Within DFT-PBEsol, AuCd in Pm-3m, #221 (lattice parameters set to AuZn values) is found to have a mean nearest-neighbour (NN) spacing of 2.710 Å and an average distance from the Cd site to its 8 nearest neighbors of 2.710 Å. HgPb in R-3m, #166 was studied in r²SCAN+D3(BJ), where its density of states within about 0.2 eV of the Fermi energy equals 0.439 states/eV per atom and its mean Fermi speed equals 10.37 10⁵ m/s. Within MACE-MPA-0 (machine-learned potential), CsMnI3 in P63/mmc (+1% biaxial strain in the (0001) plane) is found to have an energy relative to the unstrained structure of 0.695 meV atom⁻¹ and a mean in-plane stress σ_∥ (positive = tensile) of 0.255 GPa. A nanosheet of SnGeBi4Te8 was studied in DFT-PBEsol (remark: doubtful), where its E_vac − E_VBM equals 5.02 eV. Within DFT-PBEsol, FeF3 in Pm-3m, #221 ((001)-plane biaxial strain: -0.8%) is found to have a crystal density of 3.301 g/cm^3, a mean nearest-neighbour (NN) spacing of 1.920 Å, a d_min(Fe–first shell) of 1.915 Å, a longest center-to-vertex distance in the Fe coordination polyhedron of 1.935 Å and an out-of-plane strain normal to (001) of 0.220 %. In experiments on unstrained FeF3 (hexagonal), the density is 3.52 g/cm³. Within DFT-PBE, ZrTaGe2 in Immm, #71 is found to have a calculated VBM–CBM gap of 0.00 eV. Within GFN1-xTB (tight binding), GeSi3 in P-4m2, #115 (+2% biaxial strain parallel to (100), zero out-of-plane strain) is found to have a lowest ω_opt(Γ) (< 0 if imaginary) of 108.5 cm^-1. In3Ga2As5 in R3m (+1.6% biaxial strain in the (11-20) plane) was studied in DFT-r2SCAN, where its energy relative to the unstrained structure equals 5.015 meV atom⁻¹ and its mean in-plane stress σ_∥ (positive = tensile) equals 1.937 GPa. Within DFT-PBEsol, ScAl3C3 in P63/mmc, #194 ((0001)-plane biaxial strain: +0.75%) (remark: without LO-TO splitting) is found to have a highest Γ-point phonon frequency of 785 cm^-1. Within MS2, wurtzite GaAs in P63mc (+1.5% biaxial strain in the (0001) plane) is found to have an energy relative to the unstrained structure of 5.476 meV atom⁻¹ and a mean in-plane stress σ_∥ (positive = tensile) of 2.460 GPa. Within DFT-PBEsol, β-quartz SiO2 is found to have a volume per atom of 13.8 Å³/atom. Experiment gives it a volume of 13.23 Å³/atom (diffraction). ScGaO3 in I4/mcm, #140 was studied in DFT-PBE, where its volume per atom equals 10.7 Å³/atom. Within DFT-r2SCAN, a sheet of Sn2SSe is found to have a CBM depth below vacuum of 3.20 eV. NiCu9 in P-6m2, #187 ([11-20] axis strained uniaxially by +2%) was studied in MACE-MPA-0 (machine-learned potential), where its energy relative to the unstrained structure equals 1.752 meV atom⁻¹ and its uniaxial tensile stress (negative in compression) equals 2.240 GPa. ZnTe (at a pressure of 1 GPa) was studied in Stillinger-Weber (force field), where its volume per atom equals 27.9 Å³/atom. Experimentally, ZnTe (F-43m) at ambient pressure has a volume of 28.08 Å³/atom (diffraction). willemite-II Si3N4 was studied in DFT-PBEsol, where its lowest ω_opt(Γ) (< 0 if imaginary) equals 272.6 cm^-1, its relative permittivity ε_r (electronic contribution, averaged over directions) equals 4.743, its orientationally averaged refractive index in the long-wavelength limit equals 2.178 and its signed birefringence (n_ε − n_ω) equals 0.000. In experiments on Si3N4 (P63/m), the electronic permittivity is 4. In experiments on Si3N4 (amorphous), the refractive index is 2.05. Within SevenNet-l3i5 (machine-learned potential), TlGaSb2 in P-4m2, #115 is found to have an E_form of -0.02 eV/atom. Within PET-OMat-S (machine-learned potential), In3Ga4AlAs8 in Pm, #6 ((001)-plane biaxial strain: -2%) is found to have an energy relative to the unstrained structure of 7.504 meV atom⁻¹ and a mean in-plane stress σ_∥ (positive = tensile) of -2.328 GPa. B2 NiAl was studied in SevenNet-l3i5 (machine-learned potential), where its volume per atom equals 12.0 Å³/atom. Experiment gives it a volume of 11.96 Å³/atom (diffraction). LiH in Fm-3m, #225 ((111)-plane biaxial strain: -1.2%) was studied in GW (G0W0@PBE), where its calculated VBM–CBM gap equals 4.80 eV. Within SevenNet-0 (machine-learned potential), In5AlP6 in Cm, #8 ([001] axis strained uniaxially by -1.5%) is found to have an energy relative to the unstrained structure of 1.122 meV atom⁻¹ and a uniaxial tensile stress (negative in compression) of -0.922 GPa. GeSiC2 in P3m1, #156 was studied in revPBE (remark: doubtful), where its electron band mass equals 0.33 m₀. Within PET-OMat-S (machine-learned potential), VCuCl2F in P2/m, #10 (remark: not the ground state) is found to have a lowest ω_opt(Γ) (< 0 if imaginary) of 36.85 cm^-1. Within DFT-PBE, rhombohedral Al4C3 in R-3m, #166 (+4.5% biaxial strain parallel to (0001), zero out-of-plane strain) is found to have a mean nearest-neighbour (NN) spacing of 2.018 Å, a d_min(Al–first shell) of 1.942 Å and a longest center-to-vertex distance in the Al coordination polyhedron of 2.159 Å. Within MACE-MPA-0 (machine-learned potential), PbHgSe2 in R-3m, #166 is found to have an elastic stiffness c11 of 59.78 GPa, an elastic stiffness c12 of 52.10 GPa, an elastic stiffness c13 of 39.69 GPa, an elastic stiffness c33 of 68.88 GPa and an elastic stiffness c44 of -3.45 GPa. HgZnSeTe in R3m, #160 ([0001] axis strained uniaxially by -1%) was studied in PBE0, where its calculated VBM–CBM gap equals 1.12 eV. Within DFT-PBEsol, Ba2RuTaO6 in Fm-3m, #225 is found to have a volume per atom of 13.0 Å³/atom. HfZrCN in P3m1, #156 (lattice parameters set to HfMoCN values) was studied in DFT-PBE, where its mean nearest-neighbour (NN) spacing equals 2.246 Å and its average distance from the Zr site to its 6 nearest neighbors equals 2.269 Å. Within DFT-PBEsol, NaP in P4/mmm, #123 is found to have a crystal density of 2.620 g/cm^3, a mean nearest-neighbour (NN) spacing of 2.787 Å, a lattice parameter a of 2.787 Å, a unit-cell edge length c of 4.404 Å and an average distance from the P site to its 12 nearest neighbors of 2.899 Å. Within DFT-r2SCAN, Ti3VSi2Ge2 in Pmmm, #47 (at a pressure of 8 GPa) is found to have a density of states within about 0.2 eV of the Fermi energy of 0.558 states/eV per atom. Within PET-OMat-S (machine-learned potential), Fe2Co3Ni2 in I4mm (+3.6% uniaxial strain along [110]) is found to have a volume per atom of 11.1 Å³/atom. SbNi2AlO6 in R3, #146 ((0001)-plane biaxial strain: +2%) was studied in DFT (LDA), where its calculated direct gap E_g,dir equals 0.544 eV.